First-principles data

Compound	Symmetry	System	experiment	Method	Remark	Result
Cd2SeTe	P3m1	+2% biaxial strain in the (11-20) plane	-	bond-order (force field)	-	mean atomic volume 31 Å3/atom
MoV<sub>2</sub>O<sub>8</sub>	C2/m, No. 12	at a pressure of 8 GPa	MoV2O8 (Cmm2) at ambient pressure: volume = 13.18 Å³/atom (diffraction)	r2SCAN	-	mean atomic volume 12 Å3/atom
ZrCaN<sub>2</sub>O<sub>8</sub>	P-3, No. 147	-	-	r2SCAN	-	bulk modulus 65 GPa
1T-HfSe<sub>2</sub>	P-3m1, No. 164	-	-	RPA@r2SCAN	-	formation energy from the elements -1.5 eV/atom
PtZnY<sub>2</sub>O<sub>6</sub>	C2/m, No. 12	-	-	r2SCANh	-	computed energy gap 3.2 eV
TiLiSe<sub>2</sub>	R-3m, No. 166	constrained to the LiCrSe<sub>2</sub> lattice	-	HSE06	-	magnetic moment 0.2 μB/atom
Zn<sub>2</sub>SnCdTe<sub>4</sub>	Aem2, No. 39	-	-	SevenNet-l3i5 (machine-learned potential)	-	bulk modulus 28 GPa
PtTa<sub>2</sub>Si<sub>2</sub>	Immm, No. 71	constrained to the Zr<sub>2</sub>PtSi<sub>2</sub> lattice	-	OFR2	-	average DOS within approximately ±0.2 eV of the Fermi level 0.343 states/eV per atom
GaAgSTe	P3m1, No. 156	-	-	HSE06+D3(BJ)	doubtful: it includes the strain energy of another functional's geometry	formation energy from the elements 0.1 eV/atom
Ge<sub>5</sub>Se<sub>7</sub>	C2/m, No. 12	-	-	PET-OMat-S (machine-learned potential)	doubtful: it relaxed to a cell whose proportions differ from the given one's by over 8%	mean atomic volume 25 Å3/atom
ZrTe<sub>5</sub>	Cmcm, No. 63	-2% (001) biaxial strain	-	MACE-MPA-0+D3(BJ) (machine-learned potential)	-	strain energy per atom 4.913 meV per atom; mean in-plane normal stress in the tension-positive convention -1.236 GPa
NbPbSrNaO<sub>6</sub>	F-43m, No. 216	-	-	TPSS	-	conduction-band effective mass 0.29 m₀